First-principles data

crystal  symmetry  system  method  remark  cell volume per atom [Å3/atom]  measured
monoclinic HfO8SiZr2  C2/m  -2% [100] uniaxial strain  MS2  -  11.3  -
Ce3HfO8  P4/mmm  -  MACE-MPA-0+D3(BJ) (machine-learned potential)  -  12.7  -
trigonal ordered InTe0.25Se0.25S0.5  P3m1  (0001) plane strained biaxially by +3%  MACE-MPA-0+D3(BJ) (machine-learned potential)  -  31.0  -
Cs6S2ICl  P-6m2  -  GGA-PBE  -  54.3  -
orthorhombic GeMnO4  Cmmm  (001) plane strained biaxially by +2%  PET-OMat-S (machine-learned potential)  -  10.0  -
monoclinic CN3Nb4  Pm  (100) plane strained biaxially by -0.5%  GGA-PBE  -  12.0  -
fluorite-type NiSi2  -  at a pressure of 16 GPa  GGA-PBE  -  12.3  NiSi2 (Fm-3m) at ambient pressure: volume 13.17 Å³/atom (diffraction)
scheelite-type AgO4Re  -  -  SevenNet-l3i5 (machine-learned potential)  -  15.1  volume 14.18 Å³/atom (297 K, diffraction)
Ca2HfZrO6  P4/mmm  -  DFT-LDA  -  13.2  -
tetragonal NTaTi  P4/nmm  -  r2SCAN meta-GGA  -  12.6  -
trigonal Bi2Se  P-3m1  (0001) plane strained biaxially by +1%  GFN1-xTB (tight binding)  doubtful: it relaxed to a cell whose proportions differ from the given one's by over 8%  28.5  -
beta-Sn  -  -  MACE-MPA-0 (machine-learned potential)  -  28.4  volume 27.05 Å³/atom (diffraction)
AgNO2  Imm2  -  GGA-PBEsol  -  13.3  volume 14.10 Å³/atom (diffraction)
NiNbMo2  Fm-3m  -  MACE-MPA-0 (machine-learned potential)  -  15.0  -
trigonal N3SiZr2  P-3m1  -  GGA-PBEsol  -  10.4  -
cubic perovskite HfO3Sr  -  at a pressure of 5 GPa  PET-OMat-S (machine-learned potential)  -  13.8  -
2H-GaS  -  +0.75% [1-100] uniaxial strain  PET-OMAD-S+D3(BJ) (machine-learned potential)  -  20.3  unstrained GaS (P63/mmc): volume 21.57 Å³/atom (diffraction)
monoclinic Al2GaN4Y  C2/m  +1% [100] uniaxial strain  LAK  doubtful: the cells may differ in a second way, such as a distortion that only some of them made, so their differences needn't come from the stated change  10.4  -
tetragonal MoO9Te2  P4/mmm  -  GGA-PBE  -  13.9  -
monoclinic ordered TiGe0.5Si1.5  P2/c  (001) plane strained biaxially by -2%  PET-OMat-S (machine-learned potential)  -  14.2  -
rhombohedral double perovskite Ba2BiO6Ta  -  -  GGA-PBE  -  16.2  -
hexagonal Co3Cu  P-6m2  -  r2SCAN meta-GGA  -  10.9  -
trigonal AuBO2  P3m1  -  r2SCAN meta-GGA  -  9.9  -
orthorhombic BiGa2N3  Imm2  -  GGA-PBEsol  -  13.8  -